formula & symmetry & case & theory & remark & result & measured \\
\hline
Sr2RuPbO6 & #123 & - & MACE-MPA-0 (machine-learned potential) & - & elastic tensor component C44 51.44 GPa; νH 0.287; polycrystalline longitudinal sound velocity 5.447 km s⁻¹; transverse elastic wave velocity in the polycrystal 2.978 km s⁻¹; Debye temperature from elastic wave velocities 407.8 K & - \\
ordered Mg0.5Zn0.5Te & #1 & Cm-ordered, unlike-pair fraction 58% & GGA-PBE & - & lattice parameter along the a axis 4.464 Å; lattice constant b 7.747 Å; c lattice constant 7.795 Å; ρ 4.503 g cm⁻³; average nearest-neighbour interatomic distance 2.709 Å & - \\
thortveitite-type Mg2As2O7 & - & (001) in-plane biaxial strain of -2% & GGA-PBE & - & maximum first-shell bond length around magnesium 2.181 Å; strain along the (001) plane normal 1.811 % & - \\
CuCr4AlTe8 & #216 & +2.4% axial strain in the [110] direction & GGA-PBE & - & net magnetization 0.85 Bohr magnetons per atom & - \\
In2NP & #187 & - & LDA & doubtful & DOS within ~0.2 eV of EF 0.208 states/eV per atom & - \\
CdF2 & - & two-dimensional (2D) nanosheet & GGA-PBE & doubtful & orientationally averaged effective hole mass (harmonic average) 1.861 m_0 & - \\
NbSiC2 & #156 & - & rSCAN & doubtful: it includes the strain energy of another functional's geometry & enthalpy of formation -0.02 eV atom⁻¹ & - \\
ordered GaTe0.5Se0.5 & #164 & (0001) in-plane biaxial strain of +1.2% & PBE+D3(BJ) & without LO-TO splitting & highest phonon wavenumber at q = 0 (without LO–TO splitting) 290 cm⁻¹ & - \\
Pb2TiRuO6 & Pmm2 & +1.6% biaxial strain in the (001) plane & GGA-PBE & - & lattice parameter along the a axis 4.018 Å; lattice constant b 8.149 Å; c lattice constant 3.926 Å; ρ 8.518 g cm⁻³; average nearest-neighbour interatomic distance 2.067 Å; minimum first-shell distance around Pb 2.556 Å & - \\
Fe2CoPt & Cmcm & +3% shear strain between [010] and [100] & LDA & - & calculated energy band gap 0.00 eV & - \\
PbSn & #216 & - & PET-OMat-S (machine-learned potential) & - & B0 30 GPa & - \\
Ba2CaOsO6 & #225 & (111) in-plane biaxial strain of +0.75% & PET-OMat-S (machine-learned potential) & - & volume 15.2 Å^3/atom & unstrained Ba2CaOsO6 (Fm-3m): volume = 14.60 Å³/atom (diffraction) \\
Al3PAs2 & #44 & -1.5% axial strain in the [010] direction & GGA-PBEsol & - & lattice parameter along the a axis 3.969 Å; lattice constant b 11.72 Å; c lattice constant 5.649 Å; ρ 3.308 g cm⁻³; average nearest-neighbour interatomic distance 2.395 Å; minimum first-shell distance around P 2.363 Å & - \\
TiSiC2 & #115 & - & GW (G0W0 from LDA) & - & calculated minimum direct band gap 0.976 eV & - \\
CuGaPCl & I212121 & -1.5% biaxial strain in the (001) plane, other dimensions held & GGA-PBE & - & orientationally averaged effective hole mass (harmonic average) 0.645 m_0; total energy per atom referenced to zero strain 2.559 meV atom⁻¹; mean in-plane stress σ∥ (positive = tensile) -1.171 GPa & - \\
GePb3 & #115 & - & GGA-PBE & doubtful & average Fermi velocity 5.461 10⁵ m/s & - \\